First-principles data

| formula | space group | case | lab value | theory | remark | result |
|---|---|---|---|---|---|---|
| B2 GaCo | - | on the lattice of CoAl | - | PBEsol | - | net magnetization 0.0 μ_B/atom |
| B2 AlRu | - | -1% biaxial strain in the (001) plane | unstrained AlRu (Pm-3m): resistivity 14.3 μΩ cm (polycrystal, 300 K, van der Pauw) | PBEsol | - | phonon resistivity ρ$_{ph}$ perpendicular to c at T = 300 K 6.513 μΩ-cm; phonon-limited electrical resistivity ρ$_c$ at 300 K 6.500 μΩ-cm; EPC constant λ 0.364; electron mean free path at 300 K 9.038 nm |
| Nb$_2$W$_3$ | #166 | - | - | PBE | - | calculated band-gap energy 0.0 eV |
| AgAl | P-3m1 | - | - | r2SCAN | doubtful | electronic DOS in a window of about ±0.2 eV centered on the Fermi energy 0.232 states/eV per atom |
| HfNbCN | I41md | on the lattice of TiNbCN | - | PBEsol | - | bulk resistivity at room temperature 16 μΩ-cm |
| BN | #187 | - | - | r2SCAN+rVV10 | - | relative energy vs. the wurtzite polymorph -44.89 meV/atom |
| B2 AgMg | - | +3% biaxial strain in the (001) plane | - | LDA | - | bulk resistivity × MFP, basal plane 9.115 10⁻¹⁶ Ω m²; ρλ figure of merit for c-axis transport 9.051 10⁻¹⁶ Ω m²; E$_{strained}$ − E$_{unstrained}$ 8.647 meV/atom |
| zincblende CdTe | - | +2% biaxial strain in the (001) plane | - | SCAN | - | E$_{strained}$ − E$_{unstrained}$ 3.514 meV/atom; average in-plane stress (tensile positive) 0.749 GPa |